First-principles data

| crystal | symmetry | functional | bulk modulus B [GPa] | observed |
|---|---|---|---|---|
| WC-type molybdenum mononitride | - | PBEsol | 379 | MoN (P63mc): bulk modulus 345 GPa (powder, synchrotron X-ray diffraction in a diamond anvil cell) |
| CoNiSn$_{4}$ | I422 | PET-OMat-S (machine-learned potential) | 90 | - |